Computed values

When F$_{2}$OTe (No. 62) is calculated with DD-r²SCANH with spin-orbit coupling, the calculated VBM–CBM gap is 6.15 eV.

When CsCa(OH)3 (R3) is calculated with r²SCAN+rVV10, the calculated VBM–CBM gap is 4.97 eV.

We ran DFT-r2SCAN on CaN$_{2}$V (No. 129) and found that its calculated VBM–CBM gap is 0.00 eV.

We ran DFT-HSE06 on chalcopyrite AgGaTe$_{2}$ and found that its calculated VBM–CBM gap is 1.18 eV. Experimentally, it has a band gap of 1.32 eV.

We ran DFT-r2SCAN on NOP (No. 24) (ISPIN = 1) and found that its calculated VBM–CBM gap is 5.81 eV.

We ran DFT-HSE06 on F$_{3}$ISn$_{2}$ (No. 63) and found that its calculated VBM–CBM gap is 3.25 eV.

We ran HSE06+D3 on Br$_{6}$GeHf (No. 146) and found that its calculated VBM–CBM gap is 3.61 eV.

When MnNNi$_{3}$ (No. 47) is calculated with DFT-HSE06, the calculated VBM–CBM gap is 0.00 eV.

We ran DFT-HSE06 on F$_{4}$KY (No. 123) and found that its calculated VBM–CBM gap is 8.80 eV.

When ClSSb (No. 62) is calculated with r²SCAN+rVV10, the calculated VBM–CBM gap is 1.86 eV.

We ran DFT-PBE on Sn$_{2}$Sr (No. 227) and found that its calculated VBM–CBM gap is 1.86 eV.

We ran DFT-r2SCAN on YCoSn (F-43m) and found that its calculated VBM–CBM gap is 0.00 eV.

When BaMg2P2 (I4/mmm) is calculated with DFT-HSE06, the calculated VBM–CBM gap is 1.28 eV.

When K2Cu2GeS4 (P1) is calculated with DFT-HSE06, the calculated VBM–CBM gap is 1.97 eV. When K2Cu2GeS4 (monoclinic) is measured, the band gap is 2.3 eV (single crystal).

When Ca$_{2}$Pt$_{2}$Sn (No. 15) is calculated with DFT-r2SCAN, the calculated VBM–CBM gap is 0.00 eV.

We ran DFT-HSE06 on CaCl$_{3}$Na$_{3}$ (No. 221) and found that its calculated VBM–CBM gap is 0.13 eV.

We ran r²SCAN+rVV10 on C$_{4}$FeY$_{2}$ (No. 72) and found that its calculated VBM–CBM gap is 0.00 eV. In experiments on it, the band gap is 0 eV (a metal, no gap).

We ran DFT-HSE06 on RbGeCl3 (R3c) and found that its calculated VBM–CBM gap is 2.69 eV. When RbGeCl3 (P21/m) is measured, the optical gap is 3.9 eV (powder, UV-visible absorption edge).

When La2Fe5Ni12 (C2/m) is calculated with DFT-r2SCAN, the calculated VBM–CBM gap is 0.00 eV.

We ran DFT-HSE06 on CaO$_{6}$Pb$_{2}$W (No. 146) and found that its calculated VBM–CBM gap is 3.53 eV.

When KPt$_{2}$Se$_{3}$ (No. 166) is calculated with DFT-HSE06, the calculated VBM–CBM gap is 1.57 eV.

When paraelectric SbSI (Pnma) is calculated with DFT-HSE06, the calculated VBM–CBM gap is 2.20 eV. In experiments on it, the band gap is 1.89 eV (paraelectric orthorhombic Pnma, single crystal, 300 K, optical absorption spectroscopy).

We ran DFT-HSE06 on CsKPt$_{3}$Se$_{4}$ (No. 42) and found that its calculated VBM–CBM gap is 1.95 eV.

We ran DFT-HSE06 on GeO$_{6}$PbTe (No. 149) and found that its calculated VBM–CBM gap is 3.67 eV.

When CoLuO$_{6}$Te (No. 149) is calculated with DFT-HSE06, the calculated VBM–CBM gap is 4.56 eV.

When CsInSn$_{2}$Te$_{6}$ (No. 1) is calculated with DFT-HSE06, the calculated VBM–CBM gap is 1.66 eV.

We ran HSEsol on HLaS (No. 194) and found that its calculated VBM–CBM gap is 2.97 eV.

We ran r²SCAN+rVV10 on ordered RbI$_{1.5}$Br$_{1.5}$ (No. 11) and found that its calculated VBM–CBM gap is 2.13 eV.

We ran DFT-HSE06 on GaN$_{5}$Zn$_{2}$Zr$_{2}$ (No. 160) and found that its calculated VBM–CBM gap is 3.05 eV.

When Ir$_{2}$LaSn$_{2}$ (No. 129) is calculated with DFT-r2SCAN, the calculated VBM–CBM gap is 0.00 eV.

We ran DFT-HSE06 on Bi$_{2}$I$_{5}$Li$_{11}$ (No. 160) and found that its calculated VBM–CBM gap is 1.13 eV.

We ran G0W0 with spin-orbit coupling on Hg3S2F2 (I213) and found that its calculated VBM–CBM gap is 3.42 eV.